Simulation summary

Fe2CoPd (space group P-6m2) by SevenNet-0 (machine-learned potential) => G$_{Hill}$ 34.49 GPa, VRH-averaged elastic modulus E 97.35 GPa, elastic tensor component C$_{11}$ 203.6 GPa, elastic tensor component C$_{12}$ 171.8 GPa, elastic tensor component C$_{13}$ 132.1 GPa, elastic tensor component C$_{33}$ 409.6 GPa
rhombohedral NaZrS$_{2}$ (space group No. 160) by PET-OMat-S (machine-learned potential) => G$_{Hill}$ 30.11 GPa, VRH-averaged elastic modulus E 77.02 GPa, elastic tensor component C$_{11}$ 112.4 GPa, elastic tensor component C$_{12}$ 37.19 GPa, elastic tensor component C$_{13}$ 30.17 GPa, elastic tensor component C$_{33}$ 104.3 GPa
hexagonal SiSn (space group No. 186) by PBEsol => G$_{Hill}$ 37.65 GPa, VRH-averaged elastic modulus E 93.85 GPa, E − E(P3m1) 12.01 meV per atom, Poisson's ratio ν$_{H}$ in the Hill approximation 0.246, empirically estimated Vickers hardness 5.686 GPa, polycrystalline longitudinal elastic wave velocity v$_{l}$ 4.970 km/s
cubic Sr$_{2}$PbZrO$_{6}$ (space group No. 225) by MACE-MPA-0 (machine-learned potential) => G$_{Hill}$ 65.93 GPa, VRH-averaged elastic modulus E 170.7 GPa, elastic tensor component C$_{11}$ 259.1 GPa, elastic tensor component C$_{12}$ 78.17 GPa, elastic tensor component C$_{44}$ 53.25 GPa, Poisson's ratio ν$_{H}$ in the Hill approximation 0.294
trigonal HfTiVN$_{3}$ (space group No. 156) by PET-MAD-S 1.6 (machine-learned potential) => G$_{Hill}$ 144.0 GPa, VRH-averaged elastic modulus E 360.9 GPa, elastic tensor component C$_{11}$ 415.8 GPa, elastic tensor component C$_{12}$ 140.3 GPa, elastic tensor component C$_{13}$ 166.5 GPa, elastic tensor component C$_{33}$ 411.9 GPa
rhombohedral Sn$_{3}$Ge$_{6}$Si (space group No. 160) by GFN1-xTB (tight binding) => G$_{Hill}$ 24.26 GPa, VRH-averaged elastic modulus E 64.81 GPa, elastic tensor component C$_{11}$ 96.90 GPa, elastic tensor component C$_{12}$ 51.81 GPa, elastic tensor component C$_{13}$ 45.27 GPa, elastic tensor component C$_{33}$ 113.7 GPa
orthorhombic CuCoPtNi (space group No. 47) by EAM (force field) => G$_{Hill}$ 58.59 GPa, VRH-averaged elastic modulus E 159.3 GPa, Poisson's ratio ν$_{H}$ in the Hill approximation 0.359, polycrystalline longitudinal elastic wave velocity v$_{l}$ 4.473 km/s, polycrystalline shear wave velocity 2.096 km/s, elastic Debye temperature θ$_{D}$ 309.3 K
tetragonal TiTa$_{2}$Nb$_{2}$N$_{5}$ (space group No. 139) by PET-OMAD-S (machine-learned potential) => G$_{Hill}$ 140.2 GPa, VRH-averaged elastic modulus E 364.2 GPa, elastic tensor component C$_{11}$ 477.6 GPa, elastic tensor component C$_{12}$ 316.6 GPa, elastic tensor component C$_{13}$ 135.5 GPa, elastic tensor component C$_{33}$ 590.9 GPa
monoclinic Mo$_{3}$Mn$_{3}$IrAu (space group No. 6) by PET-OMat-S (machine-learned potential) => G$_{Hill}$ 92.05 GPa, VRH-averaged elastic modulus E 245.2 GPa, Poisson's ratio ν$_{H}$ in the Hill approximation 0.332, polycrystalline longitudinal elastic wave velocity v$_{l}$ 5.386 km/s, polycrystalline shear wave velocity 2.701 km/s, elastic Debye temperature θ$_{D}$ 375.6 K
tetragonal KMgAs (space group No. 129) by PET-OMat-S (machine-learned potential) => G$_{Hill}$ 17.70 GPa, VRH-averaged elastic modulus E 43.29 GPa, elastic tensor component C$_{11}$ 62.67 GPa, elastic tensor component C$_{12}$ 8.54 GPa, elastic tensor component C$_{13}$ 14.51 GPa, elastic tensor component C$_{33}$ 37.82 GPa
CsPbCl2I (space group Pmmm) by PET-MAD-S 1.6 (machine-learned potential) => G$_{Hill}$ 4.94 GPa, VRH-averaged elastic modulus E 13.54 GPa, Poisson's ratio ν$_{H}$ in the Hill approximation 0.370, polycrystalline longitudinal elastic wave velocity v$_{l}$ 2.353 km/s, polycrystalline shear wave velocity 1.068 km/s, elastic Debye temperature θ$_{D}$ 103.8 K
rhombohedral Mg$_{6}$WTeO$_{12}$ (space group No. 148) by SevenNet-l3i5 (machine-learned potential) => G$_{Hill}$ 58.08 GPa, VRH-averaged elastic modulus E 150.5 GPa, elastic tensor component C$_{11}$ 210.0 GPa, elastic tensor component C$_{12}$ 89.58 GPa, elastic tensor component C$_{13}$ 81.03 GPa, elastic tensor component C$_{33}$ 183.6 GPa
B2 MgLa by MACE-MPA-0 (machine-learned potential) => G$_{Hill}$ 22.78 GPa, VRH-averaged elastic modulus E 57.06 GPa, elastic tensor component C$_{11}$ 54.11 GPa, elastic tensor component C$_{12}$ 30.50 GPa, elastic tensor component C$_{44}$ 35.31 GPa, Poisson's ratio ν$_{H}$ in the Hill approximation 0.252
fcc Cu by ADP (force field) => G$_{Hill}$ 47.88 GPa, VRH-averaged elastic modulus E 128.9 GPa, elastic tensor component C$_{11}$ 171.3 GPa, elastic tensor component C$_{12}$ 124.0 GPa, elastic tensor component C$_{44}$ 76.50 GPa, Poisson's ratio ν$_{H}$ in the Hill approximation 0.346; vs observed: shear modulus = 47 GPa (298 K), Young's modulus = 124 GPa (fcc), C11 = 168.3 GPa (fcc), C12 = 121.4 GPa (cubic, single crystal, 298 K), C44 = 75.4 GPa (at room temperature, by averaging published measurements, on single crystals), Poisson's ratio = 0.355 (polycrystal, 300 K)
hexagonal InGa$_{2}$Sb$_{3}$ (space group No. 186) by PBE => G$_{Hill}$ 23.09 GPa, VRH-averaged elastic modulus E 58.33 GPa, elastic tensor component C$_{11}$ 72.75 GPa, elastic tensor component C$_{12}$ 27.68 GPa, elastic tensor component C$_{13}$ 19.70 GPa, elastic tensor component C$_{33}$ 89.50 GPa
rhombohedral ZnSnCl$_{6}$ (space group No. 148) by MACE-MPA-0 (machine-learned potential) => G$_{Hill}$ 12.72 GPa, VRH-averaged elastic modulus E 31.19 GPa, elastic tensor component C$_{11}$ 29.88 GPa, elastic tensor component C$_{12}$ 4.65 GPa, elastic tensor component C$_{13}$ 14.91 GPa, elastic tensor component C$_{33}$ 58.20 GPa
W3SiC4 (space group P-43m) by PET-OMat-S (machine-learned potential) => G$_{Hill}$ 44.68 GPa, VRH-averaged elastic modulus E 126.0 GPa, elastic tensor component C$_{11}$ 282.8 GPa, elastic tensor component C$_{12}$ 211.2 GPa, elastic tensor component C$_{44}$ 51.81 GPa
cubic InN by PBEsol => G$_{Hill}$ 52.75 GPa, VRH-averaged elastic modulus E 140.0 GPa, elastic tensor component C$_{11}$ 171.9 GPa, elastic tensor component C$_{12}$ 116.0 GPa, elastic tensor component C$_{44}$ 80.59 GPa, Poisson's ratio ν$_{H}$ in the Hill approximation 0.327
hexagonal TiSiC$_{2}$ (space group No. 186) by PET-OMat-S (machine-learned potential) => G$_{Hill}$ 75.07 GPa, VRH-averaged elastic modulus E 196.8 GPa, elastic tensor component C$_{11}$ 317.4 GPa, elastic tensor component C$_{12}$ 109.2 GPa, elastic tensor component C$_{13}$ 90.05 GPa, elastic tensor component C$_{33}$ 343.9 GPa
orthorhombic NbMnIrNi (space group No. 25) by MACE-MPA-0 (machine-learned potential) => G$_{Hill}$ 81.88 GPa, VRH-averaged elastic modulus E 214.6 GPa
tetragonal Mn$_{6}$PbGeC$_{2}$ (space group No. 123) by MACE-MPA-0 (machine-learned potential) => G$_{Hill}$ 65.25 GPa, VRH-averaged elastic modulus E 165.2 GPa, elastic tensor component C$_{11}$ 223.8 GPa, elastic tensor component C$_{12}$ 64.84 GPa, elastic tensor component C$_{13}$ 64.49 GPa, elastic tensor component C$_{33}$ 223.8 GPa
B2 TiRu (space group No. 221) by PET-MAD-S 1.6 (machine-learned potential) => G$_{Hill}$ 102.9 GPa, VRH-averaged elastic modulus E 256.1 GPa, elastic tensor component C$_{11}$ 390.6 GPa, elastic tensor component C$_{12}$ 55.44 GPa, elastic tensor component C$_{44}$ 73.41 GPa
NiAg4 (space group C2/m) by EAM (force field) => G$_{Hill}$ 36.40 GPa, VRH-averaged elastic modulus E 98.87 GPa, maximum phonon frequency at Γ (simulation cell) 189.7 1/cm, Poisson's ratio ν$_{H}$ in the Hill approximation 0.358, polycrystalline longitudinal elastic wave velocity v$_{l}$ 4.035 km/s, polycrystalline shear wave velocity 1.898 km/s
HfTiTa2N4 (space group P2/m) by SevenNet-l3i5 (machine-learned potential) => G$_{Hill}$ 87.25 GPa, VRH-averaged elastic modulus E 238.0 GPa, Poisson's ratio ν$_{H}$ in the Hill approximation 0.364, polycrystalline longitudinal elastic wave velocity v$_{l}$ 5.729 km/s, polycrystalline shear wave velocity 2.649 km/s, elastic Debye temperature θ$_{D}$ 402.5 K
cubic MgS (space group No. 225), lattice fixed to that of MgSe by PET-OMAD-S (machine-learned potential) => G$_{Hill}$ 32.13 GPa, VRH-averaged elastic modulus E 76.90 GPa, elastic tensor component C$_{11}$ 68.14 GPa, elastic tensor component C$_{12}$ 29.29 GPa, elastic tensor component C$_{44}$ 45.03 GPa, Poisson's ratio ν$_{H}$ in the Hill approximation 0.197
ScIn2AlO6 (space group P-6m2) by PBE => G$_{Hill}$ 68.72 GPa, VRH-averaged elastic modulus E 180.9 GPa, elastic tensor component C$_{11}$ 255.7 GPa, elastic tensor component C$_{12}$ 146.5 GPa, elastic tensor component C$_{13}$ 104.2 GPa
TiMoS4 (space group P-6m2) by PBE+D3(BJ) => G$_{Hill}$ 30.94 GPa, VRH-averaged elastic modulus E 78.20 GPa, elastic tensor component C$_{11}$ 187.1 GPa, elastic tensor component C$_{12}$ 59.53 GPa, elastic tensor component C$_{13}$ 10.49 GPa, elastic tensor component C$_{33}$ 58.74 GPa
hexagonal LuIn$_{2}$GaO$_{6}$ (space group No. 187), lattice fixed to that of ScIn$_{2}$GaO$_{6}$ by MACE-MPA-0 (machine-learned potential) => G$_{Hill}$ 58.97 GPa, VRH-averaged elastic modulus E 159.8 GPa, elastic tensor component C$_{11}$ 279.9 GPa, elastic tensor component C$_{12}$ 194.0 GPa, elastic tensor component C$_{13}$ 115.5 GPa, elastic tensor component C$_{33}$ 261.9 GPa
tetragonal Hg$_{2}$Ca$_{2}$AsSb (space group No. 99) by PET-OMat-S (machine-learned potential) => G$_{Hill}$ 12.19 GPa, VRH-averaged elastic modulus E 32.00 GPa, elastic tensor component C$_{11}$ 50.35 GPa, elastic tensor component C$_{12}$ 9.87 GPa, elastic tensor component C$_{13}$ 14.79 GPa, elastic tensor component C$_{33}$ 87.08 GPa
orthorhombic TiGeO$_{4}$ (space group No. 65), lattice fixed to that of SnGeO$_{4}$ by PBEsol+U => G$_{Hill}$ 106.9 GPa, VRH-averaged elastic modulus E 263.8 GPa
trigonal SnSi$_{4}$C$_{3}$Ge$_{2}$ (space group No. 156) by MACE-MPA-0 (machine-learned potential) => G$_{Hill}$ 20.56 GPa, VRH-averaged elastic modulus E 57.64 GPa, elastic tensor component C$_{11}$ 210.3 GPa, elastic tensor component C$_{12}$ 78.38 GPa, elastic tensor component C$_{13}$ 49.87 GPa, elastic tensor component C$_{33}$ 133.4 GPa
zinc-blende SiGe by PET-OMat-S (machine-learned potential) => G$_{Hill}$ 53.24 GPa, VRH-averaged elastic modulus E 128.3 GPa, elastic tensor component C$_{11}$ 125.0 GPa, elastic tensor component C$_{12}$ 46.10 GPa, elastic tensor component C$_{44}$ 65.08 GPa